First-principles data

Q: What does PBEsol give for InCrBr3 in P2_1/c?
A: The volume per atom is 27.3 Å³/atom.

Q: What does vdW-DF-cx give for TaWSSe3 in P3m1 (-1% uniaxial strain along [11-20])?
A: The D(E) averaged from about 0.2 eV below to about 0.2 eV above EF is 0.436 states/eV per atom.

Task: estimate the PBE result for Mn4AuZn3 in P4/mmm ([100] axis strained uniaxially by +0.5%).
Answer: volume per atom 14.5 Å³/atom

Task: estimate the LDA result for Ru2Ni3Zn in P4/mmm (remark: doubtful: it includes the strain energy of another functional's geometry).
Answer: E_form 0.02 eV/atom

When MnAu2 (I4/mmm) is measured, the density is 15.33 g/cm³ (body-centred tetragonal, powder, Debye-Scherrer X-ray diffraction) and a = 3.369, c = 8.756 Å (tetragonal).
Task: estimate the PBE result for MnAu2 in I4/mmm.
Answer: mass density 14.72 g/cm^3, mean nearest-neighbor separation 2.785 Å, lattice parameter a 3.400 Å and mean distance between the manganese site and the 8 closest atoms 2.785 Å

Q: What does PET-OMAD-S (machine-learned potential) give for PtNi3Si4 in Cmc21 (+1.6% uniaxial strain along [010])?
A: The strain energy per atom is 1.379 meV/atom and the uniaxial tensile stress (negative in compression) is 2.224 GPa.

Q: What does PBEsol give for Ta4Nb2N3 in Cm (+1% equibiaxial strain in (001))?
A: The D(E) averaged from about 0.2 eV below to about 0.2 eV above EF is 0.371 states/eV per atom, the strain energy per atom is 3.440 meV/atom and the ⟨σ∥⟩ (tension positive) is 4.523 GPa.

Task: estimate the vdW-DF-cx result for TaVN2 in P-6 (-1% equibiaxial strain in (0001)).
Answer: D(E) averaged from about 0.4 eV below to about 0.4 eV above EF 0.241 states/eV per atom

As measured, unstrained CsF (Fm-3m) has an electronic permittivity of 2.16 (293 K). As measured, unstrained CsF (cubic, Fm-3m) has a refractive index of 1.477 (single crystal, at 589 nm, 298 K).
Q: What does LDA give for rock-salt CsF in Fm-3m (+4.5% biaxial strain in the (001) plane)?
A: The softest optical mode frequency at q = 0 (negative if unstable) is 76.66 1/cm, the mean clamped-ion dielectric constant is 2.444, the polarization-averaged long-wavelength refractive index is 1.563 and the birefringence Δn (ne − no) is 0.019.

Q: What does PBEsol give for MnRuPtCo in P4mm (remark: not the ground state)?
A: The magnetic moment per atom is 1.15 μB per atom.

Q: What does r2SCAN give for Hg5Se4Te in I-4m2 (-2% uniaxial strain along [001])?
A: The average lateral strain is 0.850 %.

Q: What does HSE03 give for Pb3ZrTi2O9 in Pm (+2.25% equibiaxial strain in (001))?
A: The computed bandgap energy is 3.10 eV.

In the lab, TaC (Fm-3m) shows a volume of 11.04 Å³/atom (diffraction).
Q: What does PBE give for TaC in F-43m?
A: The volume per atom is 14.1 Å³/atom.

Task: estimate the PET-OMAD-S+D3(BJ) (machine-learned potential) result for WMoSe3Te in P3m1 (-0.8% uniaxial strain along [0001]).
Answer: volume per atom 19.6 Å³/atom

In experiments on InS (Pnnm), the highest zone-centre phonon is 317.6 cm⁻¹ (single crystal, 300 K, Raman scattering).
Q: What does PBE+D3(BJ) give for InS in C2/m (remark: without LO-TO splitting)?
A: The maximum zone-center phonon frequency (no LO-TO splitting) is 291 1/cm.

Task: estimate the r2SCAN result for ordered PbGe0.5Sn0.5 in R3m.
Answer: E_form 0.19 eV/atom

Task: estimate the PET-MAD-S 1.6 (machine-learned potential) result for Li2CuN in P3m1 (+1.5% uniaxial strain along [11-20]).
Answer: strain energy per atom 0.706 meV/atom and uniaxial tensile stress (negative in compression) 1.421 GPa

Q: What does MACE-MPA-0 (machine-learned potential) give for Na2La2Sb2O in Imm2?
A: The E_form is -1.46 eV/atom.

Q: What does PBEsol give for ordered Sc0.5In0.5N in R-3m (+2% equibiaxial strain in (0001))?
A: The out-of-plane strain normal to (0001) is -1.133 %.

Task: estimate the LDA result for Cs3Sr in Pm-3m.
Answer: D(E) averaged from about 0.2 eV below to about 0.2 eV above EF 1.335 states/eV per atom, mean Fermi speed 2.893 10⁵ m/s, polycrystalline shear modulus in the Voigt-Reuss-Hill approximation 1.82 GPa, Young's modulus E in the Hill approximation 4.68 GPa, elastic constant C11 4.47 GPa and elastic constant C12 3.21 GPa

Task: estimate the LDA result for SnGeSeTe in R3m.
Answer: volume per atom 26.0 Å³/atom

In experiments on CuGaSe2 (I-42d) at ambient pressure, the volume is 21.76 Å³/atom (293 K, diffraction).
Q: What does SevenNet-l3i5 (machine-learned potential) give for chalcopyrite CuGaSe2 in I-42d (under 2 GPa)?
A: The volume per atom is 21.9 Å³/atom.

Q: What does PBE give for Fe5Ni in P-6m2 (remark: not the ground state; doubtful)?
A: The magnetic moment per atom is 0.39 μB per atom.

Task: estimate the PBEsol result for HfZrSnO6 in P3m1 (under 7.5 GPa).
Answer: computed bandgap energy 2.70 eV

Q: What does MACE-MPA-0 (machine-learned potential) give for YSc2InN4 in Pmmm?
A: The softest optical mode frequency at q = 0 (negative if unstable) is 118.0 1/cm.

Q: What does PBEsol give for GaAlB2N4 in Amm2?
A: The volume per atom is 8.2 Å³/atom.

Task: estimate the PBE result for B2 AuZn in Pm-3m (+1.5% shear strain between [001] and [110]).
Answer: mean nearest-neighbor separation 2.741 Å, minimum first-shell coordination distance d_min of Au 2.741 Å and longest center-to-vertex distance in the Au coordination polyhedron 2.780 Å

Q: What does AM05 give for CrMoN2 in P63/mmc (remark: doubtful)?
A: The volume per atom is 8.8 Å³/atom.

Experiment gives K2PtBr6 (Fm-3m) a volume of 30.80 Å³/atom (diffraction).
Task: estimate the r2SCAN result for antifluorite K2PtBr6.
Answer: volume per atom 31.0 Å³/atom

Task: estimate the r2SCAN result for CaPtBi in P-6m2 (under 2 GPa).
Answer: volume per atom 23.7 Å³/atom

In experiments on unstrained Ge (Fd-3m), the volume is 22.64 Å³/atom (298 K, diffraction).
Q: What does Tersoff (force field) give for 4H-Ge (-4.5% equibiaxial strain in (0001))?
A: The volume per atom is 21.1 Å³/atom.

Task: estimate the MACE-MPA-0 (machine-learned potential) result for Zn4GeSiO8 in I-4.
Answer: B0 123 GPa